Calculated properties

RPBE predicts that the V_O^× defect in cubic ZnCd3O4 in P-43m (32-atom cell, μi = μi(pure element)) (remark: doubtful: it includes the strain energy of another functional's geometry) has a defect formation enthalpy ΔHf of 1.98 eV.

DFT (PBEsol) predicts that the V_Al^× defect in tetragonal Al2Pd3 in I4/mmm (25 atoms/cell) has a DOS near EF (about ±0.4 eV) of 0.369 states/eV per atom.

HSE06@PBE predicts that rhombohedral CsAsF6 in R-3 has a calculated band gap Eg of 8.22 eV.

PBE+SOC gives an atomically thin sheet of rhombohedral GeBi2Te4 in R-3m (1-layer-thick film) an ionization potential of 5.08 eV.

PBE+D3(BJ) gives the V_S^× defect (site 2 of 3) in trigonal Zr2S3Se in P-3m1 (36-atom cell, μi = μi(pure element)) a defect formation enthalpy ΔHf of 3.49 eV.

DFT-LDA predicts that the (100) surface of tetragonal GaBP2 in P-4m2 (film 15.8 angstroms in thickness) (remark: doubtful: the gap is so narrow that the bands may be crossed or inverted) has a calculated smallest direct gap of 0.159 eV.

In the lab, SiO2 (phase not stated) shows a mean surface energy of 0.307 J/m² (silica). MACE-MPA-0 (machine-learned potential) gives the (001) surface of low cristobalite (SiO2) (film 7.0 angstroms in thickness) a surface formation energy of 1.91 J m⁻².

DFT (PBEsol) gives a (010) surface slab of TiGe2 (t ≈ 11 Å, outermost Ge atoms replaced with Si) an average nearest-neighbor distance of 2.586 Å, a vertical distance between the top and bottom atoms of 9.423 Å and a dNN between a substituted site and the rest of the film of 2.582 Å.

LAK predicts that the S_Se^× defect (site 1 of 3) in monoclinic Ta2W2S5Se3 in Cm (24 atoms/cell) has a DOS near EF (about ±0.4 eV) of 0.384 states/eV per atom.

vdW-DF-cx gives the (100) surface of tetragonal HfCoNiSi2 in I-4m2 (film 5.6 angstroms in thickness) a DOS near EF (about ±0.2 eV) of 0.983 states/eV per atom and a largest on-site spin moment of 0.001 μB.

DFT (PBE) gives the V_Pd^× defect in rhombohedral LaPdCu4 in R3m (24-atom cell, μi = μi(pure element)) (remark: doubtful: it includes the strain energy of another functional's geometry) a defect formation enthalpy ΔHf of 1.16 eV.

DFT (PBEsol) predicts that orthorhombic Mg2SeTe in Pmn21 has a unit-cell parameter a of 4.379 Å, a b lattice parameter of 7.635 Å, a c of 7.061 Å, a density of 3.590 g/cm3, an average nearest-neighbor distance of 2.625 Å and an average distance from Se to its 4 nearest neighbors of 2.597 Å.

DFT (PBE) gives the (001) surface of monoclinic GeSnO4 in P21/c (film 7.7 angstroms in thickness) a conduction band minimum below the vacuum level of 5.98 eV.

DFT (PBEsol) gives tetragonal Ni3Fe in I4/mmm a unit-cell parameter a of 3.488 Å and a c of 6.969 Å.

DFT (PBEsol) predicts that the V_Ti^× defect in tetragonal Pb2HfTiO6 in P4mm (40 atoms/cell) (remark: doubtful) has a largest on-site spin moment of 0.529 μB.

RPBE predicts that the (110) surface of orthorhombic FePt2Ni in Pmmm (film 8.6 angstroms in thickness) has a net magnetic moment μ of 1.11 Bohr magnetons per atom.

DFT (PBEsol) predicts that cubic YHo3N4 in Pm-3m has a density of 9.495 g/cm3, an average nearest-neighbor distance of 2.409 Å, a unit-cell parameter a of 4.819 Å, an average distance from Ho to its 6 nearest neighbors of 2.409 Å and an average distance from Y to its 6 nearest neighbors of 2.409 Å.

As measured, CuI (F-43m) has an electron affinity of 3 eV. PBE+D3(BJ) predicts that an atomically thin sheet of trigonal CuI in P3m1 (2L) has a conduction band minimum below the vacuum level of 2.90 eV.

DFT (PBE) gives Hg3Zn3TeS2Se3 in P31m a transverse wave speed cT in a polycrystalline solid of 1.692 km s⁻¹ and a Debye characteristic temperature from elastic data of 189.2 K.

DFT (PBEsol) predicts that Se substituting for S in pyrite-type NiS2 in Pa-3 (12.5% Se) has a DOS near EF (about ±0.4 eV) of 0.707 states/eV per atom.

DFT (PBE) gives trigonal LaYO3 in P-3m1 (remark: doubtful: it includes the strain energy of another functional's geometry) an enthalpy of formation of -3.46 eV atom⁻¹.

revPBE+D3(BJ) predicts that the As_Se defect in cubic KNaSe in F-43m (1 in every 8 substituted) (remark: doubtful: it includes the strain energy of another functional's geometry) has a substitution energy E_sub of 3.15 eV.

revTPSS predicts that a (110) surface slab of BaTe (~10 Å thick) has a calculated smallest direct gap of 1.830 eV.

DFT (PBE) predicts that the (110) surface of AgPdAl2 in Fm-3m (8.9 Å film) has a vacuum work function of 4.49 eV.

revPBE gives hexagonal Zr12MnNiTe4 in P-62m a DOS near EF (about ±0.4 eV) of 0.789 states/eV per atom.

PET-OMAD-S (machine-learned potential) predicts that the (001) surface of orthorhombic WMo2 in Cmcm (film 11.1 angstroms in thickness) has a surface formation energy of 3.17 J m⁻².

HSE06 hybrid DFT predicts that monoclinic ScGaO3 in Cm has a calculated maximum gap around the Fermi energy of 4.671 eV and a calculated ε(lowest unoccupied) − ε(highest occupied) of 4.671 eV.

mBJ predicts that the V_I^× defect (4-fold site) in tetragonal Li4SrSe2I2 in P4/mmm (36 atoms/cell) has a total spin moment ms of the cell of 1 μB and a largest on-site spin moment of 0.023 μB.

DFT (PBE) predicts that the (0001) surface of hexagonal GeO2 (film 7.6 angstroms in thickness) (remark: doubtful: it includes the strain energy of another functional's geometry) has a surface formation energy of 0.93 J m⁻².

In the lab, MgSiO3 (Pbca) shows a volume of 10.39 Å³/atom (diffraction). MACE-MPA-0+D3(BJ) (machine-learned potential) predicts that monoclinic MgSiO3 in C2/m has a volume per atom of 9.2 Å³/atom.

DFT (PBE) gives rhombohedral KBiO3 in R-3c an enthalpy of formation of -1.07 eV atom⁻¹.

r2SCAN meta-GGA predicts that an atomically thin sheet of Ga6Te3Se2S (remark: doubtful) has a conduction band minimum below the vacuum level of 3.69 eV.